CePd2Al2 (P4/nmm): calculated and measured properties

Volume. Calculations give 19.27 Å³/atom with DFT-r2SCAN. Experiment gives 19.09 Å³/atom (293 K, diffraction).